{"formula": "NaTi7V7O24(SO4)", "sg": "P1, No. 1", "xc": "DFT-HSE06", "highest magnetic moment on any atom [μ_B]": 1.58, "μ_0M_s [T]": 0.22, "energy by which FM order is favored over the best competing order [meV per magnetic atom]": -3}
{"formula": "Fe2MnSi", "sg": "Ama2, No. 40", "xc": "DFT-r2SCAN", "highest magnetic moment on any atom [μ_B]": 2.72, "μ_0M_s [T]": 1.84, "magnitude of the spin polarization at the Fermi level [%]": 10, "energy by which FM order is favored over the best competing order [meV per magnetic atom]": 29.1, "lab value": "Fe2MnSi (Fm-3m): saturation moment per atom 0.625 μB (isothermal magnetization at 100 K)"}
{"formula": "Rh2MnSi", "sg": "Fm-3m", "xc": "DFT-r2SCAN", "highest magnetic moment on any atom [μ_B]": 3.82, "μ_0M_s [T]": 1.11, "magnitude of the spin polarization at the Fermi level [%]": 85, "energy by which FM order is favored over the best competing order [meV per magnetic atom]": 96}
{"formula": "Ba3ZnRuIrO9", "sg": "P-3m1, No. 164", "xc": "r2SCAN+rVV10", "highest magnetic moment on any atom [μ_B]": 1.38, "μ_0M_s [T]": 0.00}